First-principles data

When LaAgZnAs2 (space group P3m1) is calculated with HSE06, the computed direct gap E_g^dir is 0.79 eV.
When corundum-type Mg4Ta2O9 (space group P-3c1) is calculated with HSE06, the computed direct gap E_g^dir is 5.97 eV and the computed SOC-corrected band gap is 5.91 eV.
When La2Ti2O7 (monoclinic perovskite, P21) is measured, the band gap is 3.8 eV. We ran HSE06 on orthorhombic La2Ti2O7 (space group #36) and found that its computed direct gap E_g^dir is 4.62 eV.
We ran HSE06 on trigonal ThTi2O6 (space group #162) and found that its computed direct gap E_g^dir is 4.95 eV.
When monoclinic SrCa4O5 (space group #12) is calculated with HSE06, the computed direct gap E_g^dir is 5.48 eV.
When monoclinic Ba2NdRuO6 (space group #12) is calculated with HSE06 (remark: 4f levels left out), the computed direct gap E_g^dir is 2.44 eV.
We ran r2SCAN on orthorhombic perovskite YScO3 and found that its computed direct gap E_g^dir is 5.05 eV.
As measured, In3AlP4 (alloy, P63mc) has a band gap of 2.05 eV (nanostructure, 300 K, cathodoluminescence). We ran HSE06 on tetragonal In3AlP4 (space group #121) and found that its computed direct gap E_g^dir is 1.99 eV and its computed SOC-corrected band gap is 1.95 eV.
When orthorhombic PtCrO4 (space group #65) is calculated with HSE06, the computed direct gap E_g^dir is 0.47 eV.
When sodalite-type Ca4Al6O13 is calculated with HSE06, the computed direct gap E_g^dir is 5.58 eV.
When cubic Ba6ZrS8 (space group #225) is calculated with HSE06, the computed direct gap E_g^dir is 3.18 eV.
When rhombohedral AuScS2 (space group #166) is calculated with HSE06, the computed direct gap E_g^dir is 3.10 eV.
When perovskite KUO3 is calculated with HSE06, the computed direct gap E_g^dir is 3.77 eV.
We ran HSE06 on orthorhombic AlSiCN (space group #26) and found that its computed direct gap E_g^dir is 3.14 eV.
We ran HSE06 on cubic NaLi8NSe3 (space group #221) and found that its computed direct gap E_g^dir is 3.18 eV and its computed SOC-corrected band gap is 3.10 eV.
We ran HSE06+D3 on monoclinic Li2B2Se5 (space group #15) and found that its computed direct gap E_g^dir is 2.69 eV, its ρ is 4.59 g/cm^3 and its E_compound − E_competing phases is -29 meV/atom.
When rhombohedral SrCeN2 (space group #166) is calculated with HSE06, the computed direct gap E_g^dir is 2.12 eV.
We ran HSE06 on In5As3S3 (space group Cm) and found that its computed direct gap E_g^dir is 1.50 eV.
We ran r2SCAN+U on 4H-BaMnO3 (space group P63/mmc) and found that its computed direct gap E_g^dir is 2.22 eV.
In experiments on ZnAs (Pbca), the band gap is 0.9 eV (diffuse reflectance). We ran HSE06 on orthorhombic ZnAs (space group #61) and found that its computed direct gap E_g^dir is 1.39 eV and its computed SOC-corrected band gap is 0.90 eV.
We ran r2SCAN on orthorhombic CaZrO3 (space group #62) and found that its computed direct gap E_g^dir is 4.58 eV.
We ran r2SCAN on orthorhombic BaTe2O6 (space group #63) and found that its computed direct gap E_g^dir is 2.94 eV.
As measured, Sr2SnS5 (orthorhombic) has a density of 4 g/cm³ (X-ray density). When orthorhombic Sr2SnS5 (space group #18) is calculated with HSE06, the computed direct gap E_g^dir is 1.99 eV, the ρ is 3.96 g/cm^3 and the E_compound − E_competing phases is 23 meV/atom.
When tetragonal Ba2VSi2O8 (space group #100) is calculated with HSE06, the computed direct gap E_g^dir is 4.14 eV.
When rhombohedral MgScAlO4 (space group #160) is calculated with HSE06, the computed direct gap E_g^dir is 6.11 eV.
When rhombohedral Cs6OCl4 (space group #167) is calculated with HSE06, the computed direct gap E_g^dir is 3.24 eV, the ρ is 3.60 g/cm^3 and the E_compound − E_competing phases is -8 meV/atom.
When tetragonal CuAlGeTe4 (space group #82) is calculated with HSE06, the computed direct gap E_g^dir is 1.33 eV.
We ran HSE06 on monoclinic Cs2GeSe3 (space group #12) and found that its computed direct gap E_g^dir is 2.79 eV and its computed SOC-corrected band gap is 2.66 eV.
When orthorhombic Y2Se3 (space group #70) is calculated with HSE06, the computed direct gap E_g^dir is 2.11 eV.
We ran HSE06 on orthorhombic NaBiHf2O6 (space group #44) and found that its computed direct gap E_g^dir is 4.60 eV and its ρ is 8.60 g/cm^3.
When trigonal SmCrTeO6 (space group #163) is calculated with r2SCAN+U (remark: 4f levels left out), the computed direct gap E_g^dir is 3.32 eV.
When orthorhombic LuCrO3 is calculated with HSE06, the computed direct gap E_g^dir is 4.52 eV and the computed SOC-corrected band gap is 4.44 eV.